Simulation summary

Measurements on unstrained BP (F-43m) find a volume of 11.77 Å³/atom (diffraction). When zinc-blende boron phosphide (space group F-43m) ([111] axis strained uniaxially by -1%) is calculated with DFT (PBEsol), the volume is 11.5 Å³ per atom.
When tetragonal HfCd3 (space group I4/mmm) is calculated with RPBE, the volume is 22.2 Å³ per atom.